{"compound": "AgDyS2", "space_group": "R-3m", "method": "DFT (PBE)", "magnetic moment per atom [μB/atom]": 1.25}
{"compound": "In2GaPAs2", "space_group": "Imm2", "system": "(100) biaxial strain, ε = +0.5%", "method": "DFT (PBE)", "wavenumber of the lowest-lying optical phonon at the Brillouin zone centre (negative if imaginary) [1/cm]": 50.76}
{"compound": "RuCoPtNi", "space_group": "Pmmm", "system": "lattice parameters set to FeCoPtNi values", "method": "WC", "average DOS within approximately ±0.2 eV of the Fermi level [states/eV per atom]": 1.560, "⟨v_F⟩ [10⁵ m/s]": 2.833, "DOS spin polarization near E_F [%]": -12.75, "largest local spin magnetic moment μ_spin [μB]": 1.109}
{"compound": "Sn2ZrTiO6", "space_group": "Pmm2", "method": "MACE-MPA-0 (machine-learned potential)", "remark": "without LO-TO splitting", "maximum zone-center phonon frequency (no LO-TO splitting) [1/cm]": 792}
{"compound": "Ba2OI2", "space_group": "Ibam", "method": "MACE-MPA-0 (machine-learned potential)", "remark": "without LO-TO splitting", "maximum zone-center phonon frequency (no LO-TO splitting) [1/cm]": 377}
{"compound": "HfNbCN", "space_group": "P3m1", "method": "DFT (PBEsol)", "ΔH_f [eV/atom]": -0.85}
{"compound": "Mn3Fe3Sn2", "space_group": "P-6m2", "method": "r2SCAN meta-GGA", "average DOS within approximately ±0.2 eV of the Fermi level [states/eV per atom]": 0.694, "DOS spin polarization near E_F [%]": -30.35, "largest local spin magnetic moment μ_spin [μB]": 2.797}
{"compound": "Nb2Co12P7", "space_group": "P-6", "method": "DFT (PBE)", "cell parameter a [angstrom]": 8.863, "c-axis lattice parameter [angstrom]": 3.518}
{"compound": "SnGe2SiO8", "space_group": "C2/m", "system": "(001) biaxial strain, ε = -3%", "method": "DFT-LDA", "atomic volume [Å3/atom]": 9.1}
{"compound": "Hg2AsF", "space_group": "R-3m", "system": "at 10 GPa", "method": "r2SCAN meta-GGA", "average DOS within approximately ±0.2 eV of the Fermi level [states/eV per atom]": 0.218, "⟨v_F⟩ [10⁵ m/s]": 7.233}
{"compound": "MoReSe4", "space_group": "P-6m2", "method": "r2SCAN meta-GGA", "D(E_F) [states/eV per atom]": 0.439, "DOS spin polarization near E_F [%]": 96.82, "largest local spin magnetic moment μ_spin [μB]": 0.789}
{"compound": "Sb2S3", "space_group": "C2/m", "measured": "Sb2S3 (orthorhombic, Pnma): density 4.64 g/cm³", "method": "PBE+D3(BJ)", "calculated density [g/cm³]": 4.735, "average distance from each atom to its closest neighbor [angstrom]": 2.514, "cell parameter a [angstrom]": 14.01, "unit-cell edge length b [angstrom]": 3.797, "c-axis lattice parameter [angstrom]": 9.003, "conventional unit-cell parameter β [degrees]": 95.65}
{"compound": "Mo4Mn2B", "space_group": "Fd-3m", "method": "DFT (PBE)", "magnetic moment per atom [μB/atom]": 0.38}
{"compound": "Na2Cu2TeO6", "space_group": "C2/m", "method": "r2SCAN+rVV10", "remark": "doubtful", "m_e* [mₑ]": 5.44}
{"compound": "SiGe5P8", "space_group": "Pm", "method": "DFT (PBE)", "ΔH_f [eV/atom]": 0.20}
{"compound": "NaLiFe2F6", "space_group": "Amm2", "system": "+1% uniaxial strain along [001]", "method": "DFT (PBEsol)", "magnetic moment per atom [μB/atom]": 0.80}
{"compound": "BaSc2TiO6", "space_group": "R32", "method": "r2SCAN meta-GGA", "ΔH_f [eV/atom]": -3.32}
{"compound": "H4NiO2Cl2", "space_group": "C2/m", "method": "DFT (PBE)", "magnetic moment per atom [μB/atom]": 0.22}
{"compound": "Pb3CGe2", "space_group": "I-4m2", "method": "r2SCAN+rVV10", "average DOS within approximately ±0.2 eV of the Fermi level [states/eV per atom]": 0.262}
{"compound": "Cd3HgS2Se2", "space_group": "Pmm2", "method": "Stillinger-Weber (force field)", "bulk modulus B [GPa]": 58}
{"compound": "Sr2CuO2I2", "system": "2D form, isotropic in-plane strain of +1%", "method": "PET-OMAD-S (machine-learned potential)", "E_strained − E_unstrained [meV per atom]": 1.875, "average in-plane stress (tensile positive) [N/m]": 1.302}
{"compound": "InAuPdSn", "space_group": "F-43m", "method": "RPBE", "remark": "doubtful: it includes the strain energy of another functional's geometry", "ΔH_f [eV/atom]": -0.03}
{"compound": "γ-TiAl", "space_group": "P4/mmm", "system": "+2% uniaxial strain along [100], other dimensions held", "method": "EAM (force field)", "wavenumber of the lowest-lying optical phonon at the Brillouin zone centre (negative if imaginary) [1/cm]": 257.9}
{"compound": "HfPt2CoSi4", "space_group": "Pm", "method": "LAK", "theoretical energy band gap [eV]": 0.00}
{"compound": "HfTiSi2C4", "space_group": "P3m1", "system": "+1.5% biaxial strain in the (0001) plane", "method": "DFT (PBE)", "E_strained − E_unstrained [meV per atom]": 5.560, "mean in-plane stress σ_∥ (positive = tensile) [GPa]": 4.947}
{"compound": "CuAu-ordered Ga2AsSb", "system": "(001) biaxial strain, ε = +2.4%", "measured": "unstrained GaAs0.5Sb0.5 (alloy, F-43m): band gap 0.81 eV", "method": "r2SCAN meta-GGA", "remark": "doubtful: the gap is so narrow that the bands may be crossed or inverted", "theoretical energy band gap [eV]": 0.03}
{"compound": "cubic K2SiF6", "space_group": "Fm-3m", "measured": "optical gap 9.6 eV (powder, 7.3 K, exciton peak in synchrotron VUV luminescence excitation spectrum)", "method": "HSE06@PBE", "theoretical E_g^dir [eV]": 9.424}
{"compound": "PbZnS2", "space_group": "P3m1", "system": "lattice parameters set to PbCdS2 values", "method": "DFT-LDA", "theoretical energy band gap [eV]": 0.95}
{"compound": "SnSi3CGe3", "space_group": "Amm2", "system": "uniaxial strain ε = -2% along [010]", "method": "DFT (PBEsol)", "average DOS within approximately ±0.2 eV of the Fermi level [states/eV per atom]": 0.243}
{"compound": "CoAl5", "space_group": "R-3c", "method": "EAM (force field)", "elastic stiffness c44 [GPa]": 31.42}
{"compound": "VMnGa5", "space_group": "Cmmm", "method": "DFT (PBE)", "cell parameter a [angstrom]": 12.60, "unit-cell edge length b [angstrom]": 12.60, "c-axis lattice parameter [angstrom]": 2.692}
{"compound": "CdS", "space_group": "P63mc", "system": "on the lattice of CdSe", "measured": "unstrained CdS (wurtzite, P63mc): band gap 2.42 eV (at Γ)", "method": "HSE06@PBE", "theoretical E_g^dir [eV]": 1.766}